First-principles data

- trigonal Ti4Al2O (P-3m1): r2SCAN bulk modulus 139 GPa
- cubic InS (Fm-3m): r2SCAN+rVV10 volume 22.0 Å³/atom; vs measured: InS (Pnnm): volume = 23.29 Å³/atom (diffraction)
- Ni(001) on VC(001) (rock salt structure): r2SCAN+rVV10 work of separation 3.59 J/m², work of adhesion (at most twice the metal's surface energy) 3.59 J/m², contact angle 76.6 degrees, spacing 1.05 Å
- cubic ScN(100)/trirutile MgSb2O6(100) heterojunction: r2SCAN+rVV10 with HSE06 band edges valence offset (film less substrate) 1.72 eV, conduction offset (film less substrate) -0.632 eV
- hexagonal PrBr3(10-10) covered by TiO2(101) (P4_2/mnm): r2SCAN+rVV10 work of separation 0.620 J/m², shortest distance across 2.50 Å, interface dipole -0.0673 eV
- orthorhombic Zn2SnO4(010) [spinel (110)] covered by body-centered tetragonal In(101): r2SCAN+rVV10 (remark: this method failed a lab check: work of separation) work of separation 1.77 J/m²
- rock-salt KI(100)/antiperovskite K3AuO(110) heterojunction: r2SCAN+rVV10 with HSE06 band edges valence offset (film less substrate) -2.11 eV, conduction offset (film less substrate) 1.20 eV
- orthorhombic BaCeO3(010) covered by cubic Xe(100): r2SCAN+rVV10 work of separation 0.236 J/m², shortest distance across 3.59 Å, interface dipole 0.357 eV
- cubic C(100) covered by orthorhombic YAlO3(100): r2SCAN+rVV10 work of separation 2.17 J/m², shortest distance across 1.42 Å, interface dipole -1.29 eV
- monoclinic CuAl(001)/antifluorite K2Te(111): r2SCAN+rVV10 with HSE06 band edges (remark: this method failed a lab check: a barrier's change between two metals on one substrate) electron barrier 0.525 eV, hole barrier 2.26 eV
- rhombohedral Ti3CN (R3m), partner: Mg(0001): r2SCAN+rVV10 work of adhesion to Mg(0001) by r2SCAN+rVV10 3.12 J/m²
- tetragonal HfO2(001) covered by cubic TaN(100): r2SCAN+rVV10 shortest distance across 2.07 Å, interface dipole -1.10 eV
- P21/m HfS3(001) on Ia-3 In2O3(110): r2SCAN+rVV10 with HSE06 band edges valence offset (film less substrate) -0.223 eV, conduction offset (film less substrate) -0.888 eV
- α-Ga(111)/rock-salt LiH(100): r2SCAN+rVV10 with HSE06 band edges (remark: this method failed a lab check: a barrier's change between two metals on one substrate) electron barrier 1.58 eV, hole barrier 2.38 eV
- In0.6875Ga0.3125As/In0.3125Al0.6875As0.75Sb0.25 on In0.625Al0.375As(001): HSE06 + SOC electron barrier from the first layer into the second 0.926 eV, hole barrier from the first layer into the second 0.0432 eV, calculated first layer's gap 0.464 eV, calculated second layer's gap 1.43 eV
- R-3c LaAlO3(10-14) on Pnma LaGaO3(001): r2SCAN+rVV10 with HSE06 band edges valence offset (film less substrate) -0.0234 eV, conduction offset (film less substrate) -0.284 eV